Task: estimate the r²SCAN result for BaNb(BO$_{3}$)$_{2}$ in R$\bar{3}$.
Answer: computed bandgap energy 0.45 eV

Task: estimate the r²SCAN result for Ca$_{3}$Ir$_{4}$Ge$_{13}$ in Pm$\bar{3}$n.
Answer: computed bandgap energy 0.00 eV
In the lab, it shows a band gap of 0 eV (Pr3Rh4Sn13 type, cP40, a metal, no gap).

Task: estimate the HSE result for Ca$_{2}$CrVO$_{7}$ in Cm.
Answer: computed bandgap energy 2.27 eV

Task: estimate the HSE result for Li$_{4}$TlInBi$_{2}$ in P4/mmm.
Answer: computed bandgap energy 0.00 eV

Task: estimate the HSE result for Zr(O$_{2}$)(SO$_{4}$) in Pnma.
Answer: computed bandgap energy 4.17 eV

Task: estimate the HSE result for La$_{6}$BiS$_{4}$ in Cmcm.
Answer: computed bandgap energy 0.00 eV

Q: What does HSE give for Rb2RhAgH6 in P-3m1?
A: The computed bandgap energy is 3.37 eV.

Q: What does HSE give for FrY(CO3)2 in C2/c?
A: The computed bandgap energy is 6.03 eV.

Task: estimate the HSE result for Cs$_{3}$NaZn$_{2}$F$_{8}$ in P$\bar{3}$m1.
Answer: computed bandgap energy 7.36 eV

Q: What does HSE give for Mn$_{2}$PtSe$_{6}$ in C2/m?
A: The computed bandgap energy is 0.28 eV.

Task: estimate the r2SCAN+rVV10 result for Rb2Na2PuSe4 in C2/m.
Answer: computed bandgap energy 0.75 eV

Task: estimate the HSE result for Tl$_{3}$MnCl$_{6}$ in P$\bar{1}$.
Answer: computed bandgap energy 0.90 eV

Task: estimate the HSE result for FrAsS$_{3}$ in Immm.
Answer: computed bandgap energy 2.47 eV

Task: estimate the HSE result for Ba$_{2}$MgBr$_{6}$ in P2$_{1}$/c.
Answer: computed bandgap energy 5.71 eV

Task: estimate the r²SCAN result for Ca2Ni5Si4 in Fmmm.
Answer: computed bandgap energy 0.00 eV

Task: estimate the HSE result for SrEuI$_{2}$F$_{2}$ in P4mm.
Answer: computed bandgap energy 3.59 eV

Q: What does r2SCAN+rVV10 give for Sr$_{2}$GaSnTe$_{5}$ in Cmc2$_{1}$?
A: The computed bandgap energy is 0.00 eV.

Q: What does HSE give for CsBeAuS$_{2}$ in Cmme?
A: The computed bandgap energy is 2.01 eV.

Task: estimate the HSE result for K3NaO(NO2)2 in Immm.
Answer: computed bandgap energy 1.99 eV

Task: estimate the HSE result for BaSrMgSe$_{3}$ in Pnma.
Answer: computed bandgap energy 2.90 eV

Task: estimate the HSE result for C$_{12}$H$_{24}$B$_{2}$F$_{8}$Na$_{5}$NdO$_{21}$ in R32 (remark: 4f levels left out).
Answer: computed bandgap energy 6.98 eV

Task: estimate the HSE result for Cs$_{2}$Cu(SeO$_{4}$)$_{2}$·4H$_{2}$O in P2$_{1}$/c.
Answer: computed bandgap energy 4.68 eV

Task: estimate the HSE result for AgPtAuF$_{6}$ in P$\bar{3}$1c.
Answer: computed bandgap energy 2.68 eV

Q: What does r2SCAN+rVV10 give for Ba6SnTe3I2 in C2/m?
A: The computed bandgap energy is 0.31 eV.

Q: What does HSE give for CsNaNbOF$_{5}$ in Pbcn?
A: The computed bandgap energy is 6.44 eV.

Task: estimate the HSE result for SrEuAu$_{2}$P$_{2}$ in P$\bar{3}$m1.
Answer: computed bandgap energy 0.00 eV

Q: What does HSE give for La(SH)2Br in P21/m?
A: The computed bandgap energy is 3.68 eV.

Q: What does r2SCAN+rVV10 give for C16H13ClO3 in P-1?
A: The computed bandgap energy is 2.49 eV.

Q: What does r²SCAN give for NaSrCdF$_{6}$ in P312?
A: The computed bandgap energy is 0.00 eV.

Q: What does HSE give for Cs$_{3}$Sb$_{2}$I$_{9}$ in P$\bar{3}$m1?
A: The computed bandgap energy is 1.84 eV.
Measurements on Cs3Sb2I9 (P-3m1) find a band gap of 2.05 eV (layered perovskite).

Q: What does HSE give for LiCeCuCl$_{6}$ in P$\bar{1}$?
A: The computed bandgap energy is 1.41 eV.

Task: estimate the r2SCAN+U result for orthorhombic GdFeO3.
Answer: computed bandgap energy 2.69 eV
Measurements on GdFeO3 (Pnma) find a band gap of 2.18 eV (powder, UV-vis diffuse reflectance).